r2SCANh gives LiAlAs₂ (space group P-42₁m) a calculated bandgap energy of 1.84 eV.

HSE06 gives Ga₂Al₃SI₉ (space group P1) a calculated bandgap energy of 4.09 eV.

DD-r2SCANH with spin-orbit coupling gives BeAl2HfN4 (space group Pc) a calculated bandgap energy of 5.55 eV.

DD-RSH-CAM with spin-orbit coupling predicts that K₃TeSe₂Cl (space group Amm2) has a calculated bandgap energy of 2.70 eV.

DD-r2SCANH with spin-orbit coupling predicts that Rb3MgTiBr9 (space group P3m1) has a calculated bandgap energy of 3.17 eV.

HSE06 predicts that LiBaMgGaGeN₄ (space group P2/m) has a calculated bandgap energy of 2.48 eV.

HSE06 predicts that Y3InTe6 (space group Cmc21) has a calculated bandgap energy of 1.39 eV.

r2SCAN gives Zn₅Ga₁₂O₂N₁₄ (space group Imm2) a calculated bandgap energy of 1.16 eV.

r2SCAN+rVV10 predicts that Bi₂CdTe₄ (space group R-3m) has a calculated bandgap energy of 0.68 eV.

HSE06 gives BaCu2GeSe4 (space group P3121) a calculated bandgap energy of 1.67 eV. Measurements on it find an optical gap of 1.91 eV (at an unstated temperature).

G0W0 with spin-orbit coupling gives TlLa₂VMo₂O₁₂ (space group P4/nbm) a calculated bandgap energy of 4.29 eV.

HSE06 predicts that SeO2 (space group P42/mbc) has a calculated bandgap energy of 5.07 eV.